RuIr2Co2 (R-3m), (10-11) surface, 9.1 Å film / r²SCAN / WF 4.91 eV
HfPdCu (I4mm), (110)-oriented surface, thickness t = 14.3 Å / BLYP / WF 3.59 eV
tristrontium dibismuthide (R-3), Bi-site Sb (SbBi), 1 out of 12 / r²SCAN / a 9.922 Å / lattice parameter c 21.29 Å / average nearest-neighbor distance at the 8-coordinate dopant site 3.485 Å / lattice volume change on a per-atom basis -0.412 %
Ti3C2Si MAX phase, Si-site Sb (SbSi), 1 out of 8 / GGA-PBEsol / density of states within about 0.4 eV of the Fermi energy 0.306 states/eV per atom
Zn2Si2P3As (C2), As-site Sb (SbAs), 1 out of 4 / r²SCAN / energy of substitution 0.98 eV
BaAl2Sn2 (P4/nmm), neutral Ba vacancy, 30-atom cell, from the pure elements / HSE (remark: doubtful: it includes the strain energy of another functional's geometry) / formation energy E_f 2.68 eV
Mg4Pt2GaSi (P-6m2), neutral Pt vacancy (VPt) (next to 3 Ga), vs. pure elements, 32 atoms/cell / r²SCAN (remark: doubtful) / formation energy E_f 4.23 eV
YTaN2O (Pmc21), (110)-oriented surface, thickness t = 12.5 Å / HSEsol (remark: doubtful: it includes the strain energy of another functional's geometry) / E_surf 1.60 J/m^2
Si5Ge2CSn2 (Cm) / MACE-MPA-0 (machine-learned potential) / VRH shear modulus G 31.15 GPa / E_VRH 81.07 GPa / highest zone-center phonon frequency of the computed cell 588.2 cm⁻¹ / ΔE_mix vs. Cm Si5Ge3Sn2 and Cm Si5C3Sn2 39.09 meV/atom / Hill-averaged Poisson ratio 0.301 / HV (empirical estimate) 4.704 GPa
γ-molybdenum monocarbide (P-6m2), Mo-site vanadium, 1 out of 18 / r²SCAN / a 2.905 Å / lattice parameter c 2.811 Å / average nearest-neighbor distance at the 6-coordinate dopant site 2.174 Å / lattice volume change on a per-atom basis -0.566 %
hexagonal chromium disilicide, Si-site Co (CoSi), 1 out of 18 / N12-SX (remark: doubtful: the step to a band edge, which was taken from another method's bands, may not hold here) / theoretical widest gap in the density of states around EF 0.217 eV / theoretical E_gap (HOMO-LUMO) 0.217 eV; vs lab value: undoped CrSi2 (P6222): band gap = 0.3 eV (300 K)
HfSTe (P21/m), Br substituting for S, 1 in 8 / rVV10 / density of states within about 0.4 eV of the Fermi energy 0.288 states/eV per atom
HfTi2O, (100)-oriented film, slab thickness of about 9 Å, indexed in the ordered cell, Ti atoms nearest the surface replaced with Mo / mBEEF / density of states within about 0.2 eV of the Fermi energy 0.670 states/eV per atom
MgPb2S2Se (P3m1), Se-site Cl (ClSe), 1 out of 4 / r²SCAN+rVV10 (remark: doubtful) / total spin moment per cell 0.221 μ_B / maximum atom-resolved spin moment 0.012 μ_B
InSc2AlO6 (Cm) / mBJ (remark: doubtful) / hole conductivity effective mass (directional harmonic mean) 4.211 m0
ordered Ba0.75Sr0.25, (001)-oriented film, ≈14-Å-thick layer, film plane {110} in the underlying cubic frame, outermost Ba exchanged for Hg / HSE / theoretical E_gap 0.00 eV
CaV2Ga4 (I4/mmm), (101) surface, 12.1 Å film / GGA-PBEsol / WF 4.59 eV
PtNi6AgAl8 (Cmmm), neutral Ni vacancy (VNi) (site 2 of 3), periodic cell with 32 atoms / GGA-PBEsol / density of states within about 0.4 eV of the Fermi energy 0.359 states/eV per atom
Ir5Pt (Cmmm), (010) surface, 5.8 Å film / r²SCAN+SOC / WF 5.55 eV
ordered Sn0.25Ge0.75 (I-42d), (110)-oriented surface, H-capped slab of thickness 4.2 Å / r²SCAN / ionization potential (IP) 5.03 eV
RhAsTe (P213), (001)-oriented surface, thickness t = 15.4 Å / GGA-PBEsol / ionization potential (IP) 4.86 eV
Ir8Co (I4/mmm), (100) surface, 12.1 Å film / HSE / theoretical E_gap 0.00 eV
Pd3CuZn (Cmcm) / r²SCAN / a 4.097 Å / unit cell dimension b 16.48 Å / lattice parameter c 4.100 Å
CoNiV4Se8 (P-1) / r²SCAN / atomic volume 17.0 Å³ per atom
Li3CeBi2 (C2/m) / GGA-PBEsol / atomic volume 22.9 Å³ per atom; vs lab value: Li3CeBi2 (P-3m1): volume = 23.63 Å³/atom (200 K, diffraction)
Ti6IrPd (Pm-3), Ir-site Ag (AgIr), 1 out of 4 / r²SCAN / density of states within about 0.4 eV of the Fermi energy 1.258 states/eV per atom
Ba2Pt6SiAs (R-3m), (11-20)-oriented surface, thickness t = 10.0 Å / r²SCAN / density of states within about 0.2 eV of the Fermi energy 0.364 states/eV per atom
CaAuBi2 (I4/mmm), (100)-oriented surface, thickness t = 4.7 Å / GGA-PBEsol / E_surf 0.57 J/m^2
RhCoNiAl3 (P4mm) / MACE-MPA-0 (machine-learned potential) (remark: without LO-TO splitting) / highest optical phonon frequency at Γ 348 cm⁻¹
BaIn2Ir4Sn4 (I-42m), (100)-oriented surface, thickness t = 10.6 Å / HSE / theoretical E_gap 0.00 eV
CsKS (P4/nmm), (100)-oriented surface, thickness t = 10.1 Å / HSEsol / electron affinity (EA) 0.95 eV
Ti5Al2CN2 (R-3m), neutral N vacancy (VN), vs. pure elements, 40 atoms/cell / GGA-PBEsol / formation energy E_f 3.94 eV